Simulation summary

crystal	symmetry	system	lab value	method	remark	result
hexagonal Li7Mg	P-6m2	biaxial ε∥ = +1.6%, (0001) plane	-	MACE-MPA-0 (machine-learned potential)	-	E_strain 1.067 meV atom⁻¹; half-trace of the in-plane stress tensor (compression negative) 0.529 GPa
orthorhombic Cd2SSe	Pmn2_1	-	-	HSE06	-	calculated band gap 1.8 eV
ThAl	Cmcm	-	-	r²SCAN	-	distance from thorium to the furthest atom in its first coordination sphere 3.326 Å
TaNbC	P3m1	+3% biaxial strain in the (11-20) plane	-	r²SCAN	doubtful	average electron speed at the Fermi level 3.068 10⁵ m/s
orthorhombic CaPtCdSn	Amm2	-	-	PBEsol	-	cell parameter a 7.768 Å; b 4.373 Å; unit cell dimension c 10.32 Å; density 8.830 g/cc; mean nearest-neighbour distance 2.796 Å; distance from tin to the closest atom in its first coordination shell 2.703 Å
TiSn2S3Se3	P3m1	-2.4% biaxial strain in the (0001) plane	-	rev-vdW-DF2	-	N(E) within ~0.2 eV of EF 0.104 states/eV per atom; E_strain 12.49 meV atom⁻¹; half-trace of the in-plane stress tensor (compression negative) -3.600 GPa
monoclinic PdNiSi2	P2_1/m	-	-	PBE	-	ΔEf -0.5 eV/atom
cubic Mg2SiO4	Fd-3m	[001] axis strained uniaxially by +2%	unstrained Mg2SiO4 (Fd-3m): volume 9.36 Å³/atom (diffraction)	PBE+D3(BJ)	-	V/N 10 Å^3/atom
orthorhombic Al2B4N3As3	Amm2	cell parameters taken from Al2B4N3P3	-	LAK	-	conduction-band effective mass 0.59 m_e
trigonal Sn2GePb	P3m1	[0001] axis strained uniaxially by -3%	-	SCAN	-	calculated band gap 0.0 eV
trigonal HfTa2C3	P-3m1	[1-100] axis strained uniaxially by -1%	-	PBE	-	V/N 11 Å^3/atom
CdAl2Se4	Fd-3m	-	-	PBE	doubtful	average high-frequency dielectric constant 8.201; orientationally averaged refractive index in the long-wavelength limit 2.864
trigonal WMoS3Se	P3m1	uniaxial [0001] strain of -4.5%, laterally clamped	-	PET-OMat-S+D3(BJ) (machine-learned potential)	-	E_strain 8.511 meV atom⁻¹; axial stress under uniaxial loading (tensile positive) -3.772 GPa
monoclinic PbZn3Se2Te2	Cm	biaxial ε∥ = +2.4%, (010) plane	-	PBE+D3	-	V/N 30 Å^3/atom
cubic Ba2BiSbO6	Fm-3m	-	volume 15.79 Å³/atom (diffraction)	PBEsol+D3	-	V/N 16 Å^3/atom
GeBiInTe4	-	ultrathin sheet	-	WC	-	calculated minimum direct band gap 0.698 eV
cubic Al4Sb3N	P-43m	cell parameters taken from Ga4Sb3N	-	r²SCAN	-	mean nearest-neighbour distance 2.267 Å; average distance from the Al site to the atoms in its nearest-neighbour shell 2.025 Å
monoclinic AgIn	C2/m	-	-	revPBE	without LO-TO splitting	ω_max(Γ) 147 cm-1
rhombohedral BaAl2HfO6	R32	-	-	PBEsol	-	hole effective mass (harmonic mean over directions) 1.062 m_e
Cu2HgSiSe4	I-4	-	-	PBE0	-	calculated band gap 1.9 eV
Be2TeS	P-4m2	-	-	PBE	-	lowest optical phonon frequency at Γ (imaginary shown as negative) 158.5 cm-1; average high-frequency dielectric constant 6.521
hexagonal MnPtGe	P6_3/mmc	in the ferromagnetic phase	-	PBE	-	ΔEf -0.3 eV/atom
tetragonal NaLaZr2O6	I-42m	-	-	HSE06@PBE	-	calculated band gap 5.7 eV
Sn2ZrTe4Se2	-	ultrathin sheet	-	r²SCAN	-	N(E) within ~0.2 eV of EF 0.255 states/eV per atom